Calculated properties

At the LDA level, ScB2As3 (Cmc2_1, no. 36) (at 16 GPa) shows a density of electronic states g(E) within roughly 0.4 eV on either side of the Fermi level of 0.277 states/eV per atom.
According to r2SCAN, Cu3TaAs2I2 (Cmm2, no. 35) (at 6 GPa) has a cell volume per atom of 22 Å^3/atom.
According to vdW-DF-C09, Nb3Mo3RhAl (Pmm2, no. 25) has a density of electronic states g(E) within roughly 0.2 eV on either side of the Fermi level of 1.210 states/eV per atom.
At the PBEsol level, Eu2PtAu (Fm-3m) (+2.4% biaxial strain in the (001) plane) (remark: doubtful) shows a density of electronic states g(E) within roughly 0.2 eV on either side of the Fermi level of 1.628 states/eV per atom and a degree of spin polarisation around EF of 71.00 %.
According to PBE, Zr4NbN5 (R-3m, no. 166) has a calculated band gap of 0.0 eV.
At the PBEsol level, ScAlO3 perovskite (Pnma, no. 62) (-1.5% uniaxial strain parallel to [001]) shows a cell volume per atom of 9 Å^3/atom. When unstrained ScAlO3 (Pnma) is measured, the volume is 9.30 Å³/atom (293 K, diffraction).
According to HSE06@PBE, Hf2ZrSnSe8 (I-42m, no. 121) has a calculated band gap of 1.2 eV.
At the vdW-DF-C09 level, Zn2In2S5 (P-3m1, no. 164) shows a cell volume per atom of 19 Å^3/atom. Measurements on Zn2In2S5 (R3m) find a volume of 22.00 Å³/atom (diffraction).
According to PBE, Na4TeO5 (P-1, no. 2) (at 4 GPa) (remark: doubtful) has a hole effective mass mh* harmonically averaged over directions of 6.748 m0.
According to HSE06@PBE, ordered Hf0.25Zr0.75Se2 (I-42m, no. 121) has a calculated Eg (direct) of 1.685 eV.
According to PBE0@PBE, LaLuAl2O6 (P-3m1, no. 164) (at 6 GPa) has a calculated band gap of 6.2 eV.
According to GFN1-xTB (tight binding), InGaAlP3 (Imm2) (-1% biaxial strain in the (001) plane) has a ΔE vs. the undeformed cell of 1.382 meV/atom and an average of the two in-plane principal stresses (tension taken as positive) of -0.973 GPa.
At the PET-OMat-S (machine-learned potential) level, CaSnPbCl6 (P312, no. 149) ((0001) in-plane biaxial strain of -1.2%) shows a ΔE vs. the undeformed cell of 1.004 meV/atom and an average of the two in-plane principal stresses (tension taken as positive) of -0.404 GPa.
According to LDA, Nb2CN (P4/mmm) has a density of electronic states g(E) within roughly 0.2 eV on either side of the Fermi level of 0.427 states/eV per atom and an avg. Fermi velocity vF of 7.951 10⁵ m/s.
At the PBEsol level, wurtzite GaSb (P6_3mc, no. 186) shows a minimum optical phonon frequency ω_min at the Γ point (imaginary modes negative) of 34.42 cm⁻¹.
At the PBE level, C54 TiSi2 shows a cell volume per atom of 14 Å^3/atom. As measured, it has a volume of 14.14 Å³/atom (diffraction).
At the r2SCAN+rVV10 level, GeIn2Te4 (R3m, no. 160) shows a density of electronic states g(E) within roughly 0.2 eV on either side of the Fermi level of 0.214 states/eV per atom.
At the PBE level, PbTi2SnO6 (P4/mmm) (at 6 GPa) shows a hole effective mass mh* harmonically averaged over directions of 0.402 m0.
At the r2SCAN level, ReSnS2Te2 (Imm2, no. 44) shows a maximum first-shell Te–neighbour separation r_max of 3.078 Å.
At the LDA level, CuFe4AlSe8 (F-43m, no. 216) (at the lattice parameters of CuCo4AlSe8) shows a magnetization M of 0.3 μB per atom.
According to r2SCAN, Li2PbGeS4 (I-42m, no. 121) has a cell volume per atom of 21 Å^3/atom.
At the WC level, Pb2ZrSnO6 (R3m) shows a calculated Eg (direct) of 2.791 eV.
At the PBE level, wurtzite AlSb (P6_3mc, no. 186) shows an electron effective mass m* of 0.15 m0. Measurements on AlSb (F-43m) find an electron mass of 0.3 m_e (approximate).
At the r2SCAN level, hexagonal close-packed Ir shows a density of electronic states g(E) within roughly 0.2 eV on either side of the Fermi level of 1.173 states/eV per atom and an avg. Fermi velocity vF of 5.421 10⁵ m/s.